{"compound": "hexagonal LiI", "system": "(10-10) surface, slab thickness = 11.9 Å", "method": "DFT-HSE06", "computed band gap [eV]": 5.37, "experiment": "LiI (P63mc): optical gap = 6.12 eV (film, exciton spectrum)"}